At the PBE level, gamma-TiAl (P4/mmm) shows a formation energy of -0.41 eV per atom. As measured, TiAl (P4/mmm) has a formation enthalpy of -72.7 kJ/mol.
According to RPBE, ordered Sn₀.₅Ge₀.₂₅Si₀.₂₅ (R3m) has a formation energy of 0.08 eV per atom.
According to TPSS, magnesium metasilicate (C2/m) (remark: doubtful: it includes the strain energy of another functional's geometry) has a formation energy of -2.86 eV per atom. In the lab, MgSiO3 (enstatite, Pbca) shows a formation enthalpy of -1548.9 kJ/mol (298 K).
According to PBE+D3(BJ), ordered Zr₀.₅Ti₀.₅Te₂ (P2/m) has a formation energy of -0.79 eV per atom.
According to PBEsol, ordered AlP₀.₂₅As₀.₇₅ (Cm) has a formation energy of -0.46 eV per atom.
According to revPBE, Mg₂BiSbN₄ (I4̄m2) has a formation energy of 0.12 eV per atom.
At the r²SCAN level, TaWO₄ (Cmmm) shows a formation energy of -2.38 eV per atom.
According to r²SCAN, ordered Sr₀.₅Ca₀.₅Si₂ (P2/c) has a formation energy of -0.40 eV per atom.
According to PW91, Hg₂ZnSeTe₂ (I4̄m2) (remark: doubtful: it includes the strain energy of another functional's geometry) has a formation energy of -0.29 eV per atom.
According to PBEsol, In₇N₂P₅ (Cm) (remark: doubtful: it includes the strain energy of another functional's geometry) has a formation energy of -0.04 eV per atom.
At the PBEsol level, HfTiGa2As2 (C2) shows a formation energy of -0.59 eV per atom.
According to PBEsol, TaV₂B₆ (R3̄m) has a formation energy of -0.74 eV per atom.
According to r²SCAN, TaNbC2 (R-3m) has a formation energy of -0.72 eV per atom.
According to LDA, a sheet of nickel phosphorus trisulfide (C2/m) (1-layer-thick film) (remark: not the ground state; doubtful: it includes the strain energy of another functional's geometry) has a formation energy of -0.30 eV per atom.
According to PBE, TiMoWNiGe₈ (Pm) has a formation energy of -0.10 eV per atom.
At the PET-OMat-S (machine-learned potential) level, ordered HgSe₀.₅Te₀.₅ (Pmc2₁) shows a formation energy of -0.17 eV per atom.
At the AM05 level, NbRu₂Al (P4/mmm) (remark: doubtful: it includes the strain energy of another functional's geometry) shows a formation energy of -0.52 eV per atom.
At the MACE-MPA-0 (machine-learned potential) level, NbMo (P2/m) shows a formation energy of -0.06 eV per atom.
According to PBE, TiVC₂ (R3̄m) has a formation energy of -0.71 eV per atom.
At the PBEsol level, La3Ag4Sn4 (Immm) shows a formation energy of -0.63 eV per atom.
According to AM05, NaTi₂O₄ (Fd3̄m) has a formation energy of -2.91 eV per atom.
According to LDA, Ca₆Ge₂SO (C2/m) (remark: doubtful: it includes the strain energy of another functional's geometry) has a formation energy of -1.48 eV per atom.
According to r²SCAN, ordered Ga₁.₅Al₀.₅NP (P3m1) has a formation energy of -0.53 eV per atom.
At the PBE+D3(BJ) level, a sheet of SnPtS₄ (C2/m) (1-layer-thick film) shows a formation energy of -0.42 eV per atom.